## CaN₂Si in #61, structure from r2SCAN relaxation
HISS results
calculated direct band gap: 5.47 eV
experiment: optical gap 4.16 eV (orthorhombic, approximate value, diffuse reflection spectrum)

## orthorhombic AsZn
r2SCAN+D4 results
calculated direct band gap: 1.06 eV

## monoclinic B₂S₃ in #14
PBE0 results
calculated VBM–CBM gap: 4.24 eV
experiment: B2S3 (phase not stated): band gap 3.7 eV

## Sr2AlNbO6 in Fm-3m
PBE0 results
remark: of the electrons alone, at long wavelengths
real part of the refractive index: 2.00
optical anisotropy Δn: 0.000

## AgCl₆Cs₂Sb double perovskite in #225
BEEF-vdW results
average volume per atom: 33.2 Å³/atom
experiment: volume 30.32 Å³/atom (213 K, diffraction)

## vanadium oxide (V₆O₁₃) in #12
r2SCAN+D4 results
aggregate shear modulus: 75.2 GPa
E (polycrystalline average): 199 GPa
isotropic Poisson's ratio: 0.324
elastic stiffness coefficient c11: 328 GPa
elastic stiffness coefficient c12: 163 GPa
elastic stiffness coefficient c13: 104 GPa

## beryllium aluminum oxide (BeAl₆O₁₀) in #14
AM05 results
average volume per atom: 8.8 Å³/atom

## PRbSe₆ in #29
BLYP results
remark: it relaxed far from the starting structure
a-axis length: 12.974 Å
unit-cell parameter b: 10.969 Å
unit cell dimension c: 13.008 Å
experiment: a = 11.776, b = 6.858, c = 11.46 Å (293 K, diffraction, on the paper's own axes)

## CeClMoO₄ in #7
optB88-vdW results
a-axis length: 9.618 Å
unit-cell parameter b: 5.863 Å
unit cell dimension c: 7.743 Å
unit-cell angle β: 90.06 °

## barium europium zinc oxide (BaEu₂ZnO₅) in #62
PBE results
a-axis length: 12.610 Å
unit-cell parameter b: 5.818 Å
unit cell dimension c: 7.283 Å
experiment: a = 7.179, b = 12.536, c = 5.791 Å (orthorhombic green phase (BaY2CuO5 type), (Pbnm setting, x-ray powder Rietveld refinement, on the paper's own axes)

## FeLiO₄P in #62
PBE+D3 results
remark: D3 may have made this false
spin moment of iron: 3.29 μB
experiment: ordered moment 4.09 μB (olivine, orthorhombic, for Fe, quoted from earlier work)

## half-Heusler CoSbTi
revPBE results
bulk elastic modulus: 135 GPa